LiMn2O4 (Imma)
functional: a Pourbaix diagram (r2SCAN+U, with tabulated energies of ions and oxides)
largest share of its atoms other than O and H that dissolve or leave as gas at pH 14 from 0.6 to 1.5 V: 100 %
volume of the solids with oxygen that it turns into where it is least stable at pH 14 from 0.6 to 1.5 V, over its own: 0.00
largest driving force to decompose in water at pH 14 from 0.6 to 1.5 V: 0.25 eV per atom

LiYMn3O8 (Cm)
functional: a Pourbaix diagram (r2SCAN+U, with tabulated energies of ions and oxides)
largest share of its atoms other than O and H that dissolve or leave as gas at pH 14 from 0.6 to 1.5 V: 80 %
volume of the solids with oxygen that it turns into where it is least stable at pH 14 from 0.6 to 1.5 V, over its own: 0.40
largest driving force to decompose in water at pH 14 from 0.6 to 1.5 V: 0.15 eV per atom

Bi₂Mn₃O₉ (No. 197)
functional: a Pourbaix diagram (r2SCAN+U, with tabulated energies of ions and oxides)
largest share of its atoms other than O and H that dissolve or leave as gas at pH 14 from 0.6 to 1.5 V: 60 %
volume of the solids with oxygen that it turns into where it is least stable at pH 14 from 0.6 to 1.5 V, over its own: 0.50
largest driving force to decompose in water at pH 14 from 0.6 to 1.5 V: 0.26 eV per atom